formula	space group	system	functional	remark	result	observed
Nb5Mo3	P4/mmm	at 6 GPa	HSE12s	-	calculated band gap 0.0 eV	-
Ba3Sb2S4Te2	R-3m	-	rVV10	-	electron effective mass 0.21 electron masses	-
CsSrScI6	P312	-	M05	-	calculated band gap 4.7 eV	-
V3Zn6Al2Ga	C2/m	(001) in-plane biaxial strain of -1.5%	DFT (r2SCAN)	without LO-TO splitting	highest zone-center phonon 379 cm⁻¹	-
TiCo2Al2	I4/mmm	-	rVV10+SOC	-	density of states within about 0.4 eV of the Fermi level 1.025 states/eV per atom; largest spin moment on one atom 1.323 μB; largest orbital moment on one atom, in size 0.048 μB	-
InGa2B2As5	Imm2	-	optB88-vdW	-	hole mass (harmonic mean over directions) 0.089 m_e	-
L12 FePd3	Pm-3m	at 10 GPa	hybrid DFT (HSE06)	without LO-TO splitting	highest zone-center phonon 245 cm⁻¹	-
CsOsF6	R-3	+3% uniaxial strain along [1-100], other dimensions held	r²SCAN0	-	largest spin moment on one atom 2.396 μB	-
L12 MnNi3	Pm-3m	+2% uniaxial strain along [001], other dimensions held	hybrid DFT (HSE06)	-	calculated band gap 0.0 eV	unstrained MnNi3 (ordered fcc, Pm-3m): band gap = 0 eV (metallic, no gap)
Ga3NP2	Imm2	(001) in-plane biaxial strain of +1.6%	DFT-PBEsol	-	lattice constant a 3.683 Å; lattice constant b 11.11 Å; lattice constant c 5.000 Å; density 4.630 g/cm³; mean distance to the nearest neighbour 2.106 Å; shortest distance from Ga to its first shell of neighbours 1.965 Å	-
Cd5MgSe4Te2	P3m1	-	DFT (LDA)	doubtful: it includes the strain energy of another functional's geometry	formation energy -0.6 eV per atom	-
GdVO4	P4/nbm	-3% uniaxial strain along [110]	DFT (r2SCAN)	-	calculated band gap 2.4 eV	-
Sc3Al4Ge2	P-62m	-	DFT (r2SCAN)	-	resistivity from phonons at 300 K (in the basal plane) 84.15 μΩ cm; resistivity from phonons at 300 K (along c) 63.64 μΩ cm; electron-phonon coupling constant λ 0.513; electrons' mean free path at 300 K 3.369 nm	-
Ca2AuN	R-3m	-	DFT (r2SCAN)	-	volume 20 Å³ per atom	Ca2AuN (Cmcm): volume = 19.89 Å³/atom (diffraction)
VCr	C2/c	-	DFT-PBEsol	-	volume 12 Å³ per atom	-
MgPdInSn	P3m1	-	hybrid DFT (HSE06)	-	lowest optical phonon at the zone centre (negative if imaginary) 76.83 cm⁻¹	-
MoCuAl	I4mm	-	hybrid DFT (HSE06)	doubtful: it includes the strain energy of another functional's geometry	formation energy 0.0 eV per atom	-
1T-tin disulfide	-	at 3 GPa	rev-vdW-DF2	-	volume 21 Å³ per atom	-
MgPb4TeS3Se	Cm	-	DFT-PBEsol	-	hole mass (harmonic mean over directions) 0.228 m_e; shear modulus (Hill average) 27.55 GPa; Young's modulus (Hill average) 70.11 GPa; highest zone-centre vibration of the computed cell 219.5 cm⁻¹; energy of mixing from MgPb4S4Se and MgPb4Te4Se in the C2/m structure 22.84 meV/atom; Poisson's ratio (Hill average) 0.273	-
CaAgZnSi2	I-4m2	(001) in-plane biaxial strain of -1.5%	HSEsol	-	lowest optical phonon at the zone centre (negative if imaginary) 104.8 cm⁻¹	-
Mg6ZrO8	Fm-3m	-	DFT-PBEsol	-	static dielectric constant 12	-
Na2YCuI5Br	P1	-	DFT-PBEsol	doubtful	electron effective mass 1.32 electron masses	-
Rb2HgGeSe4	I-42m	-	hybrid DFT (HSE06)	-	formation energy -0.8 eV per atom	-
Ba2MgCdZn2Se6	C2/m	-	hybrid DFT (HSE06)	-	calculated smallest direct gap 2.865 eV	-
CsNa2Bi	Pmmn	-	hybrid DFT (HSE06)	-	longest distance from Na to its first shell of neighbours 3.285 Å	-
Ba3Hf2O7	I4/mmm	(100) in-plane biaxial strain of -0.75%	evGW0@r²SCAN	-	calculated smallest direct gap 5.205 eV	-
TlHF2	R-3m	uniaxial [0001] strain of +1%	DD-r²SCANH	-	calculated smallest direct gap 7.725 eV	-
Ag8Al	I4/mmm	-	HISS	-	calculated band gap 0.0 eV	-
cesium magnesium iodide	P63/mmc	-	B3LYP	-	calculated smallest direct gap 4.833 eV	band gap = 4.8 eV (CsNiCl3 type, approximate value)
MnBeZn2O4	I-42m	uniaxial [110] strain of -1.6%	PBEsol+DMFT	-	calculated band gap 2.8 eV	-
B2NP	R3m	+1.5% biaxial strain in the (0001) plane	DFT (r2SCAN)	-	calculated smallest direct gap 1.469 eV	-
Cu2In3	P-3m1	-	DFT-PBEsol	-	Drude plasma energy (mean over directions) 7.561 eV; Drude plasma energy (in the basal plane) 7.632 eV; Drude plasma energy (along c) 7.417 eV; resistivity times mean free path, ρλ (mean over directions) 9.622 10⁻¹⁶ Ω m²; resistivity times mean free path, ρλ (in the basal plane) 9.595 10⁻¹⁶ Ω m²; resistivity times mean free path, ρλ (along c) 9.678 10⁻¹⁶ Ω m²	-